First-principles data

AuK<sub>3</sub>O<sub>3</sub> in P2<sub>1</sub>/c / r²SCAN / average volume per atom: 18.4 Å³ per atom
C<sub>6</sub>H<sub>6</sub>AgClN<sub>4</sub>O<sub>4</sub> in P-1 / r2SCAN+rVV10 / average volume per atom: 10.8 Å³ per atom [observed: volume = 11.52 Å³/atom (298 K, diffraction)]